First-principles data

According to PBE+D3(BJ), Ga1 Sb1 Se2 Te1 (R3m) has a lattice constant a of 3.995 Å, a lattice constant c of 27.75 Å, a density of 6.196 g/cm³ and a mean distance to the nearest neighbour of 2.765 Å.
At the PBE+D3(BJ) level, NbWSSe3 (P3m1) (-2% biaxial strain in the (0001) plane) shows a lattice constant a of 3.246 Å, a lattice constant c of 12.61 Å, a density of 7.876 g/cm³, a mean distance to the nearest neighbour of 2.510 Å, a shortest distance from Nb to its first shell of neighbours of 2.562 Å and a longest distance from Nb to its first shell of neighbours of 2.565 Å.
According to PBE+D3(BJ), ordered Sb2Se0.5Te2.5 (C2/m) has a lattice constant a of 19.93 Å, a lattice constant b of 4.229 Å, a lattice constant c of 7.318 Å, a density of 6.534 g/cm³, a mean distance to the nearest neighbour of 3.006 Å and a β of the conventional cell of 97.02 °.
According to r²SCAN, niobium dioxide (NbO2) (I4_1/amd) (+1% axial strain in the [110] direction) has a lattice constant a of 4.020 Å, a lattice constant c of 8.799 Å, a density of 5.836 g/cm³, a mean distance to the nearest neighbour of 2.010 Å, a shortest distance from O to its first shell of neighbours of 2.010 Å and a longest distance from O to its first shell of neighbours of 2.150 Å. Experimentally, unstrained NbO2 (I41/a) has a density of 5.9 g/cm³ (single crystal, 293 K).
According to PBE, Ag1 Mo1 (Cmmm) has a lattice constant a of 3.362 Å, a lattice constant b of 4.131 Å, a lattice constant c of 4.743 Å, a density of 10.27 g/cm³, a mean distance to the nearest neighbour of 2.663 Å and a shortest distance from Mo to its first shell of neighbours of 2.663 Å.
At the PBE+D3(BJ) level, 1T-TaSe2 (P-3m1) (-0.75% biaxial strain in the (0001) plane) shows a lattice constant a of 3.412 Å, a lattice constant c of 6.165 Å, a density of 9.052 g/cm³, a mean distance to the nearest neighbour of 2.591 Å, a shortest distance from Se to its first shell of neighbours of 2.591 Å and a longest distance from Se to its first shell of neighbours of 2.591 Å. Measurements on unstrained TaSe2 (1T, P-3m1) find a = 3.477, c = 6.272 Å and a density of 8.569 g/cm³.
According to PBEsol, Ca1 Fe1 Mn1 P2 (I-4m2) ((001) biaxial strain, ε = -2%) has a lattice constant a of 3.746 Å, a lattice constant c of 9.874 Å, a density of 5.099 g/cm³, a mean distance to the nearest neighbour of 2.337 Å, a shortest distance from P to its first shell of neighbours of 2.177 Å and a longest distance from P to its first shell of neighbours of 2.177 Å.
At the PBEsol level, ordered Ge0.5Si2.5N4 (R-3m) ((0001) biaxial strain, ε = -1.5%) shows a lattice constant a of 5.445 Å, a lattice constant c of 13.66 Å, a density of 4.617 g/cm³, a mean distance to the nearest neighbour of 1.800 Å, a shortest distance from Si to its first shell of neighbours of 1.757 Å and a longest distance from Si to its first shell of neighbours of 1.892 Å.
At the PBEsol level, Co3 Ni1 Si8 (R-3m) ((0001) biaxial strain, ε = -1%) shows a lattice constant a of 3.724 Å, a lattice constant c of 37.22 Å, a density of 5.128 g/cm³, a mean distance to the nearest neighbour of 2.280 Å, a shortest distance from Si to its first shell of neighbours of 2.265 Å and a longest distance from Si to its first shell of neighbours of 2.650 Å.
According to PBE, C2 Fe1 Mn1 O6 (R-3) ((0001) biaxial strain, ε = +1.5%) has a lattice constant a of 4.834 Å, a lattice constant c of 15.37 Å, a density of 3.698 g/cm³, a mean distance to the nearest neighbour of 1.480 Å, a shortest distance from O to its first shell of neighbours of 1.300 Å and a longest distance from O to its first shell of neighbours of 1.300 Å.
At the PBEsol level, I1 N1 Ni3 Sn2 (R3m) shows a lattice constant a of 5.783 Å, a lattice constant c of 12.35 Å, a density of 7.723 g/cm³ and a mean distance to the nearest neighbour of 2.097 Å.
According to r²SCAN, ordered GeSe0.25Te0.75 (C2/m) (under 2 GPa pressure) has a lattice constant a of 13.64 Å, a lattice constant b of 4.119 Å, a lattice constant c of 7.121 Å, a density of 6.342 g/cm³, a mean distance to the nearest neighbour of 2.872 Å and a shortest distance from Se to its first shell of neighbours of 2.832 Å.
At the PBE level, Cu2MgSnS4 (P-3m1) shows a lattice constant a of 3.922 Å, a lattice constant c of 14.00 Å, a density of 3.547 g/cm³, a mean distance to the nearest neighbour of 2.248 Å, a shortest distance from Sn to its first shell of neighbours of 2.692 Å and a longest distance from Sn to its first shell of neighbours of 2.692 Å.
According to PBEsol, Cs4PF (Pmn21) (+3% biaxial strain in the (001) plane) has a lattice constant a of 5.848 Å, a lattice constant b of 8.935 Å, a lattice constant c of 10.49 Å, a density of 3.525 g/cm³, a mean distance to the nearest neighbour of 3.072 Å and a shortest distance from P to its first shell of neighbours of 3.455 Å.
At the PBEsol level, Ga1 In2 O6 Sc1 (R3) shows a lattice constant a of 5.347 Å, a lattice constant c of 14.17 Å, a density of 6.250 g/cm³ and a mean distance to the nearest neighbour of 2.043 Å.
At the PBE level, TaNb2CN2 (P3m1) shows a lattice constant a of 2.990 Å, a lattice constant c of 8.625 Å, a density of 10.12 g/cm³ and a mean distance to the nearest neighbour of 2.232 Å.
According to PBE, Cd1 Hg2 Te3 (C2) ((001) biaxial strain, ε = -1.2%) has a lattice constant a of 7.840 Å, a lattice constant b of 4.808 Å, a lattice constant c of 10.59 Å, a density of 7.473 g/cm³, a mean distance to the nearest neighbour of 2.753 Å and a shortest distance from Hg to its first shell of neighbours of 2.733 Å.
At the PBE level, Co3 F8 Zn1 (P2/m) (-3% axial strain in the [010] direction) shows a lattice constant a of 4.802 Å, a lattice constant b of 3.125 Å, a lattice constant c of 9.581 Å, a density of 4.553 g/cm³, a mean distance to the nearest neighbour of 2.046 Å and a shortest distance from F to its first shell of neighbours of 2.038 Å.
At the r²SCAN level, C49 hafnium disilicide (Cmcm) shows a lattice constant a of 3.655 Å, a lattice constant b of 14.60 Å, a lattice constant c of 3.639 Å, a density of 8.030 g/cm³, a mean distance to the nearest neighbour of 2.553 Å and a shortest distance from Hf to another atom of 2.692 Å. Experimentally, it has a = 3.672, b = 14.57, c = 3.641 Å (diffraction, on the paper's own axes) and a density of 7.98 g/cm³ (theoretical (fully dense)).
At the PBE+U level, F6 Mn2 O1 Zn2 (Fd-3m) shows a lattice constant a of 10.32 Å.
According to r²SCAN, zinc sulfide (ZnS) (P6_3mc) ((0001) biaxial strain, ε = -0.8%) has a lattice constant a of 3.779 Å, a lattice constant c of 50.02 Å, a density of 4.185 g/cm³, a mean distance to the nearest neighbour of 2.323 Å, a shortest distance from Zn to its first shell of neighbours of 2.323 Å and a longest distance from Zn to its first shell of neighbours of 2.332 Å. Experiment gives unstrained ZnS (16-layer polytype, P63mc) a = 3.82, c = 50.08 Å (diffraction). Experiment gives unstrained ZnS (phase not stated) a density of 4.08 g/cm³ (CVD material).
At the PBEsol level, Co3 Ge1 Ir1 Si3 (R3) (under 4.5 GPa pressure) shows a lattice constant a of 6.337 Å, a lattice constant c of 7.874 Å, a density of 9.568 g/cm³ and a mean distance to the nearest neighbour of 2.336 Å.
At the PBE+U level, Ca1 La1 Ni1 O4 (Cmcm) shows a lattice constant a of 5.370 Å, a lattice constant b of 12.24 Å and a lattice constant c of 5.397 Å.
At the PBE level, O4 Ta1 Ti1 (I-4m2) shows a lattice constant a of 3.928 Å, a lattice constant c of 9.895 Å, a density of 6.369 g/cm³, a mean distance to the nearest neighbour of 2.007 Å, a shortest distance from O to its first shell of neighbours of 2.000 Å and a longest distance from O to its first shell of neighbours of 2.097 Å.
According to PBEsol, titanium dioxide (TiO2) (P3_121) ((0001) biaxial strain, ε = -2%) has a lattice constant a of 5.598 Å, a lattice constant c of 6.173 Å, a density of 2.375 g/cm³, a mean distance to the nearest neighbour of 1.808 Å, a shortest distance from O to its first shell of neighbours of 1.808 Å and a longest distance from O to its first shell of neighbours of 1.809 Å. Measurements on unstrained TiO2 (rutile, P42/mnm) find a density of 4.23 g/cm³ (from specific gravity).
At the PBE level, Bi1 Pb1 (C2/m) (+0.5% axial strain in the [100] direction) shows a lattice constant a of 16.00 Å, a lattice constant b of 4.742 Å, a lattice constant c of 7.402 Å, a density of 9.871 g/cm³, a mean distance to the nearest neighbour of 3.194 Å and a shortest distance from Pb to its first shell of neighbours of 3.150 Å.
At the PBE level, B6P (R-3m) (-0.5% uniaxial strain along [0001]) shows a lattice constant a of 5.997 Å, a lattice constant c of 11.79 Å, a density of 2.600 g/cm³, a mean distance to the nearest neighbour of 1.767 Å, a shortest distance from B to its first shell of neighbours of 1.735 Å and a longest distance from B to its first shell of neighbours of 1.917 Å. When unstrained B6P (rhombohedral, R-3m) is measured, a = 5.99, c = 11.84 Å and the density is 2.6 g/cm³.
According to PBEsol, Bi1 Cu1 S2 (P3m1) (under 6 GPa pressure) has a lattice constant a of 3.661 Å, a lattice constant c of 7.129 Å, a density of 6.755 g/cm³, a mean distance to the nearest neighbour of 2.316 Å, a shortest distance from Bi to its first shell of neighbours of 2.722 Å and a longest distance from Bi to its first shell of neighbours of 2.729 Å. In the lab, Bi1 Cu1 S2 (emplectite, Pnma) at ambient pressure shows a density of 6.38 g/cm³.
At the PBEsol level, S1 Sb2 (Cmce) shows a lattice constant a of 3.865 Å, a lattice constant b of 13.58 Å, a lattice constant c of 11.27 Å, a density of 6.189 g/cm³, a mean distance to the nearest neighbour of 2.642 Å and a shortest distance from Sb to its first shell of neighbours of 2.493 Å.
At the PBE level, TaNb2WC2 (P3m1) (-2% biaxial strain in the (0001) plane) shows a lattice constant a of 3.055 Å, a lattice constant c of 19.78 Å, a density of 11.94 g/cm³, a mean distance to the nearest neighbour of 2.156 Å, a shortest distance from W to its first shell of neighbours of 2.124 Å and a longest distance from W to its first shell of neighbours of 2.125 Å.
At the PBEsol level, Fe3C (Pnma) (-0.8% biaxial strain in the (001) plane) shows a lattice constant a of 4.911 Å, a lattice constant b of 6.614 Å, a lattice constant c of 4.418 Å, a density of 8.310 g/cm³, a mean distance to the nearest neighbour of 1.949 Å and a shortest distance from Fe to its first shell of neighbours of 1.939 Å. Experimentally, Fe3C (cementite, ferromagnetic, Pnma) has a = 5.088, b = 6.751, c = 4.52 Å (powder, 300 K, Pnma setting, energy-dispersive synchrotron XRD, on the paper's own axes). Experimentally, unstrained Fe3C (cementite, Pnma) has a density of 7.694 g/cm³.
At the PBEsol level, Ag1 As4 Cu3 S4 (Pm) shows a lattice constant a of 5.494 Å, a lattice constant b of 3.794 Å, a lattice constant c of 11.45 Å, a density of 5.056 g/cm³, a mean distance to the nearest neighbour of 2.285 Å and a β of the conventional cell of 90.31 °.